Simulation summary

[DFT-PBEsol] In5Ge3 in P-4m2: volume = 24.8 Å³/atom
[DFT (r2SCAN)] Ca10Ni29H34 in P4/mmm: volume = 9.2 Å³/atom
[HSEsol] KMgSb in P4/nmm: volume = 31.1 Å³/atom [lab value: volume 31.65 Å³/atom (diffraction)]
[hybrid DFT (HSE06)] Rb6As2TeSe3S4 in P2_1/m: volume = 35.6 Å³/atom
[DFT (r2SCAN)] Gd16O21 in R3: volume = 17.1 Å³/atom
[DFT (r2SCAN)] MgB in Cmcm: volume = 12.3 Å³/atom
[r2SCAN+rVV10] ZnInTe in Pnma: volume = 26.7 Å³/atom
[r2SCAN0] Li2BeCl4 in P-3m1: volume = 18.7 Å³/atom
[DFT (r2SCAN)] Sc4Mg3Ag3 in P4/mmm: volume = 21.2 Å³/atom
[DFT (r2SCAN)] NiInGe in Cmce: volume = 17.0 Å³/atom
[DFT (r2SCAN)] TaPt2B in P-1: volume = 13.2 Å³/atom
[DFT (r2SCAN)] Zr5Al3C2 in C2/c, no spin: volume = 17.2 Å³/atom
[DFT (r2SCAN)] MoMnAl2Ge2 in C2: volume = 14.6 Å³/atom
[DFT (r2SCAN)] Ti2AuGa in Pmmn, spin-paired calculation: volume = 16.1 Å³/atom
[r2SCAN+rVV10] Pt4CuIn3 in Pbam, spin-paired calculation: volume = 16.6 Å³/atom
[r2SCAN+U] Sr2Ti2AsF5 in R-3m: volume = 17.4 Å³/atom
[DFT (r2SCAN)] LiPN2 in Pna21: volume = 9.3 Å³/atom [lab value: LiPN2 (I-42d): volume 9.31 Å³/atom (diffraction)]
[DFT (r2SCAN)] Sr3CaH6F2 in Pm: volume = 14.3 Å³/atom
[DFT (r2SCAN)] MnFeAl in P63/mmc: volume = 13.3 Å³/atom
[r2SCAN+U] Ni2Ga2O5 in C2/m: volume = 10.0 Å³/atom
[DFT (r2SCAN)] SrMgPF in P-3m1: volume = 20.6 Å³/atom
[r2SCAN+rVV10] AlTiS3 in Cm: volume = 18.0 Å³/atom
[DFT (r2SCAN)] TaMoMn2Fe2Al2 in R-3m: volume = 13.5 Å³/atom
[DFT (r2SCAN)] Ga2C in P-1: volume = 16.0 Å³/atom
[DFT (r2SCAN)] cubic Ni3B7O13Br boracite: volume = 9.0 Å³/atom [lab value: Ni3B7O13Br (Pca21): volume 9.10 Å³/atom (diffraction)]
[r2SCAN+rVV10] Mn2CrSbS6 in I2_12_12_1: volume = 20.1 Å³/atom
[r2SCAN+rVV10] CuCF6 in P2_1: volume = 13.1 Å³/atom
[DFT (r2SCAN)] SrCdHf2O6 in Cmcm: volume = 13.1 Å³/atom
[DFT (r2SCAN)] AgAlO2 in P31m: volume = 15.0 Å³/atom [lab value: AgAlO2 (P63/mmc): volume 11.09 Å³/atom (diffraction)]
[r2SCAN+rVV10] LiSm2YTe5 in C2/m: volume = 32.8 Å³/atom
[DFT (r2SCAN)] Ba2ZnSe3 in P4/nmm, no spin: volume = 30.9 Å³/atom
[DFT (r2SCAN)] YGe3N3 in P6_322: volume = 16.7 Å³/atom